Calculated properties

crystal & space group & system & observed & functional & remark & result \\
\hline
NiCoB2 & P21/m, monoclinic & - & - & LDA (VWN) & - & calculated band gap 0.00 eV \\
ordered Sn0.125Si0.875C & Cm, monoclinic & - & - & TPSS & - & hole mass (harmonic mean over directions) 0.682 m_e \\
Ti4C3 & R3m, rhombohedral & -1% [0001] uniaxial strain & - & DFT (PBEsol) & - & calculated band gap 0.00 eV \\
ordered InSb0.8As0.2 & R3m, rhombohedral & +3% [0001] uniaxial strain & - & PET-OMat-S (machine-learned potential) & - & volume 35.8 Å³ per atom \\
VBr2 & P-3m1 & on the lattice of VI2 & - & r2SCAN meta-GGA & - & largest spin moment on one atom 2.599 μB \\
Zn4SiIBr3 & P-43m, cubic & - & - & DFT-LDA & - & volume 27.0 Å³ per atom \\
Ga2Al2B3As7 & I-4m2, tetragonal & -2.4% [100] uniaxial strain & - & DFT (PBEsol) & - & calculated smallest direct gap 0.357 eV \\
KFeTe2 & C2/c & +3% biaxial strain in the (010) plane, other dimensions held & - & PBE+U & doubtful: it includes the strain energy of another functional's geometry & energy relative to the unstrained cell -10.89 meV/atom \\
ZrO2 & Pbcn & - & ZrO2 (phase not stated): static permittivity = 25 (gate dielectric) & DFT (PBEsol) & - & static permittivity 30.8 \\
magnesium metagermanate ilmenite & - & using the MgCoO3 cell parameters & unstrained MgGeO3 (Pbca): optical gap = 5.68 eV (polycrystal, 295 K, diffuse reflectance) & AM05 & - & calculated band gap 4.11 eV \\
Ba2FeNbO6 (barium iron niobate) & P4/mmm, tetragonal & +0.8% (110) biaxial strain & - & DFT (PBE) & - & volume 14.1 Å³ per atom \\
BaPbZr2O6 & Pmm2, orthorhombic & - & - & DFT-LDA & - & static permittivity 64.9 \\
PtCoGe & F-43m & - & - & DFT (PBEsol) & - & energy of formation -0.19 eV per atom \\
K2Na3Ag3Se4 & Cm, monoclinic & - & - & DFT (PBE) & - & calculated smallest direct gap 0.978 eV \\
Cd4SSeTe2 & Pm, monoclinic & - & - & DFT (PBEsol) & - & lattice constant a 7.208 Å; lattice constant b 4.401 Å; lattice constant c 7.620 Å; density 5.605 g/cm³; mean distance to the nearest neighbour 2.628 Å; β of the conventional cell 90.02 ° \\
ScCu3In2O6 & C2/m, monoclinic & +1% [010] uniaxial strain & - & DFT (PBEsol) & - & energy relative to the unstrained cell 0.515 meV/atom; uniaxial stress, positive in tension 1.402 GPa \\
GeSn2N4 & I-42d, tetragonal & - & - & DFT (PBE) & - & calculated band gap 0.34 eV \\
Cu2HOI & Pnma & at 4 GPa & - & HSE06 hybrid DFT & - & calculated smallest direct gap 2.627 eV \\
Al3V3N8 & Pm, monoclinic & +0.5% (100) biaxial strain & - & SevenNet-l3i5 (machine-learned potential) & - & energy relative to the unstrained cell 0.396 meV/atom; mean in-plane stress, positive in tension 0.996 GPa \\
ordered Ga0.6Al0.4Sb & R3m, rhombohedral & - & - & DFT (PBE) & - & density 4.810 g/cm³; mean distance to the nearest neighbour 2.692 Å; lattice constant a 4.401 Å; lattice constant c 53.84 Å; mean distance from the Sb site to its 4 nearest neighbours 2.694 Å \\
Hf3V2N5 & Immm, orthorhombic & - & - & DFT (PBEsol) & doubtful & net moment 0.05 μB per atom \\
GeSiCSn & R3m & - & - & SevenNet-0 (machine-learned potential) & doubtful: it includes the strain energy of another functional's geometry & energy of formation 0.25 eV per atom \\
HfZrWNb2N5 & Imm2, orthorhombic & - & - & SevenNet-l3i5 (machine-learned potential) & - & energy of formation -1.08 eV per atom \\
Mg5In & R32 & - & - & PET-OMAD-S (machine-learned potential) & - & volume 22.2 Å³ per atom \\
zinc-blende gallium antimonide & F-43m, cubic & - & Poisson's ratio = 0.31 (zincblende), microindentation hardness = 469 kgf/mm², longitudinal speed of sound = 4.3 km/s, transverse speed of sound = 2.52 km/s, Debye temperature = 265 K (bulk value) & PBEsol+D3(BJ) & - & Poisson's ratio (Hill average) 0.266; Vickers hardness (empirical estimate) 4.839 GPa; longitudinal speed of sound in a polycrystal 4.179 km/s; transverse speed of sound in a polycrystal 2.361 km/s; elastic Debye temperature 258.5 K \\
Nb2CSn MAX phase & - & - & - & r2SCAN meta-GGA & - & volume 15.9 Å³ per atom \\
fluorite-type barium chloride & - & +1% [001] uniaxial strain & unstrained BaCl2 (Pnma): static permittivity = 11.4 (298 K, at 60 MHz) & DFT-LDA & - & static permittivity 6.9 \\
NaCl-type rubidium bromide & - & -3% [001] uniaxial strain & unstrained RbBr (rock salt, Fm-3m): band gap = 7.2 eV (mostly low-temperature values) & HSE06@PBE & - & calculated smallest direct gap 5.474 eV \\
In4AlAsSb4 & R3m, rhombohedral & - & - & PET-OMAD-S (machine-learned potential) & - & bulk modulus 47 GPa \\
MnPtNi2 & Pmmm, orthorhombic & under uniaxial strain of +1% in the [001] direction, other dimensions fixed & - & DFT (PBE) & - & mean distance to the nearest neighbour 2.615 Å; shortest distance from Mn to its first shell of neighbours 2.611 Å; longest distance from Mn to its first shell of neighbours 2.697 Å \\
ordered AlP0.5As0.5 & P-4m2, tetragonal & - & - & PBE0@PBE & - & calculated smallest direct gap 2.769 eV \\
PbSe (lead selenide) & - & isolated sheet, uniaxial strain of +1% in the sheet plane, transverse to the shortest primitive vector & - & DFT (PBEsol) & - & mean distance to the nearest neighbour 2.793 Å; height between the outermost atoms 2.851 Å; shortest distance from Se to its first shell of neighbours 2.793 Å; longest distance from Se to its first shell of neighbours 3.065 Å; transverse strain in the plane -0.584 % \\